Calculated properties

FeOs2Sn (Fm-3m, #225) / LDA (VWN) / near-Fermi-level density of states (DOS, window half-width ≈ 0.2 eV) 1.124 states/eV per atom / average vF 2.706 10⁵ m/s / DOS spin polarization near EF 9.03 % / max. atomic spin moment ms 2.787 μB
ordered In0.625Ga0.125Al0.25N (Cm, #8) / LDA / calculated band gap 0.57 eV
ordered PtPdGe0.5Si1.5 (Pm, #6), -1.2% [100] uniaxial strain / GGA-PBEsol / volume per atom 15.0 Å³ per atom
AgAuMgSn (F-43m, #216) / r²SCAN / calculated band gap 0.00 eV
Pb2Ge (Fm-3m) / LDA / bulk modulus K 49 GPa
ordered Hf0.375Ti0.625N (Pmmm, #47) / PET-OMAD-S (machine-learned potential) / arithmetic mean of the Voigt and Reuss shear moduli 154.8 GPa / aggregate Young's modulus Y (VRH) 387.7 GPa / Voigt-Reuss-Hill Poisson ratio ν_VRH 0.252 / aggregate compressional wave velocity VP 7.191 km s⁻¹ / polycrystalline shear wave velocity 4.141 km s⁻¹ / Debye temperature (elastic) 631.4 K
lonsdaleite (C) (P63/mmc, #194), biaxial ε∥ = +1%, (0001) plane / rSCAN / electron effective mass 0.37 mₑ [measured: unstrained C (diamond, Fd-3m): electron mass = 0.386 m_e (single crystal, conductivity, time-resolved cyclotron resonance)]
HfNbO4 (P-4m2), at 5 GPa / GGA-PBEsol / unit cell dimension a 3.521 Å / lattice constant c 4.986 Å / D_calc 9.010 g/cm³ / average nearest-neighbor distance 2.044 Å / shortest bond length from Hf to its first coordination sphere 2.054 Å / maximum distance from Hf to its first-shell neighbors 2.297 Å
ordered AlP0.5As0.5 (R3m, #160), biaxial ε∥ = -2.4%, (0001) plane / WC / volume per atom 20.9 Å³ per atom
MgMnTe2 (P3m1, #156) / LDA+U (remark: not the ground state) / orientationally averaged effective hole mass (harmonic average) 0.296 mₑ / max. atomic spin moment ms 4.422 μB
KCuCrN2 (P-4m2) / GGA-PBEsol / magnetic moment 0.40 Bohr magnetons per atom
AlO3Y (R-3c, #167) / PET-MAD-S 1.6 (machine-learned potential) / volume per atom 10.1 Å³ per atom [measured: AlO3Y (P63/mmc): volume = 12.34 Å³/atom (diffraction)]
ScAuGe (P63mc), +3% biaxial strain in the (11-20) plane / PBEsol+SOC (remark: doubtful: the average over energy may be far from the value at the Fermi level itself, and can even change the other way) / near-Fermi-level density of states (DOS, window half-width ≈ 0.2 eV) 0.379 states/eV per atom
ordered Ge0.5Si0.5O2 (Ima2, #46), at 3 GPa / GGA-PBE / volume per atom 16.1 Å³ per atom
CaMn2Sb2 (P-3m1, #164), biaxial ε∥ = -1.6%, (0001) plane / BLYP / volume per atom 26.8 Å³ per atom
CTiO4 (I41/amd) / GGA-PBE / D_calc 3.978 g/cm³ / average nearest-neighbor distance 1.505 Å / unit cell dimension a 6.280 Å / lattice constant c 5.245 Å / average C-site bond length (6 nearest neighbors) 1.808 Å